DFT results

crystal & symmetry & case & theory & result & measured \\
\hline
Hf₂TlN & P6₃/mmc, hexagonal & - & r²SCAN & density ρ 14.08 g cm⁻³; cohesion energy 5.90 eV/atom; total DOS at the Fermi energy 0.372 per eV per atom & - \\
HfW$_{3}$Cl$_{10}$ & C2/m & gap: G0W0, wavelength: 589, thickness: 500 & r2SCAN with spin-orbit coupling, by independent particles and with the shift to G0W0's gap, at long wavelengths & long-wavelength refractive index (IPA + SOC) 2.02; static-limit birefringence Δn(0) at the independent-particle level (SOC included) 0.013 & - \\
Zr$_{4}$Mn$_{3}$Fe$_{3}$Ni$_{2}$ & C2/m & - & r²SCAN & bulk modulus 125 GPa & - \\
Fe$_{3}$Al$_{2}$O$_{2}$N & P-3m1 & - & r²SCAN & shear modulus G 91 GPa; Young's modulus (Y) 234 GPa & - \\
Lu4SbAs3 & Pm-3m & - & r2SCAN+rVV10 & formation enthalpy -1.53 eV/atom & - \\
TaNi$_{2}$Pd & P2$_{1}$/m & - & r²SCAN & decomposition energy (negative if stable) 56 meV/atom; total DOS at the Fermi energy 0.49 per eV per atom & - \\
Co2NiPt3 & Cmmm & - & r²SCAN & bulk modulus 228 GPa & - \\
orthorhombic zinc germanium dinitride & - & (120) slab & r²SCAN & surface energy σ 1.85 J/m² & - \\
Sr$_{3}$SnO & P6$_{3}$/mmc & - & an optimally tuned hybrid (PBE-based, with a spin-orbit correction) & computed direct–fundamental bandgap difference (optimally tuned hybrid functional) 0.08 eV & - \\
NaSrPd$_{4}$Si$_{4}$ & P4/mmm & - & revTPSS & formation enthalpy -0.60 eV/atom & - \\
LiAlSn$_{2}$F$_{12}$ & P-1 & - & r²SCAN & density ρ 4.19 g cm⁻³; decomposition energy (negative if stable) 2 meV/atom; cohesion energy 4.43 eV/atom & - \\
Ti$_{3}$Si$_{2}$N$_{6}$ & R-3m & spin-restricted & r²SCAN & average volume per atom 10.1 A^3/atom & - \\
AlW$_{2}$O$_{6}$ & P-1 & - & r²SCAN & area-weighted mean surface energy from the Wulff construction 1.37 J/m²; dominant facet family's share of the equilibrium crystal shape (ECS) area 35 %; equilibrium crystal shape (ECS) flatness 1.41; elongation of the crystal's equilibrium form 1.22; degree of sphericity of the equilibrium crystal habit 0.88; formation energy at a particle size of 5 nm -2.336 eV/atom & - \\
ordered Ge$_{0.25}$Si$_{0.75}$C & P6$_{3}$mc & (10-10) slab & r2SCAN+rVV10 & surface energy σ 2.61 J/m² & - \\
LuNiB$_{4}$ & Pbam & hydrogen interstitial defect (H$_{\mathrm{i}}$) & r²SCAN & binding energy of a single interstitial H atom -1.08 eV; effective volume of one added hydrogen atom 2.4 Å3; ΔM$_{tot}$ of the cell on adding one H atom 0.00 Bohr magnetons & - \\
Sb$_{2}$SeS$_{2}$ & C2/m & (201) slab & r2SCAN+rVV10 & surface energy σ 0.20 J/m² & - \\
Sr$_{2}$ZrSnO$_{6}$ & P2$_{1}$/c & - & r²SCAN & formation enthalpy -3.05 eV/atom & - \\
YFe$_{3}$ & R-3m & (01-15) slab & r²SCAN & work function φ 3.37 eV & - \\
Cd$_{2}$ScIn$_{5}$O$_{10}$F$_{2}$ & I2$_{1}$2$_{1}$2$_{1}$ & - & r2SCAN+rVV10 & formation enthalpy -2.15 eV/atom & - \\
monoclinic sodium cobalt orthosilicate & - & - & r2SCAN+U & bulk modulus 83 GPa & - \\
Sr3(BO3)2 & R-3c & - & HSE06 & average volume per atom 13.6 A^3/atom & volume = 13.48 Å³/atom (diffraction) \\
dibarium nitride & R-3m & scheme: MBD-FI, parts: layers & HSE06+TS (on r2SCAN+rVV10's structures) & exfoliation energy from HSE06 with the Tkatchenko–Scheffler correction 112.0 meV/Å² & - \\
boron thiophosphate & P2$_{1}$ & - & G0W0@r2SCAN & computed minimum direct gap minus fundamental gap from G0W0, excluding exciton binding 0.11 eV & - \\
VW$_{4}$Ge$_{3}$ & I4/mcm & (101) slab & r²SCAN & surface energy σ 1.82 J/m² & - \\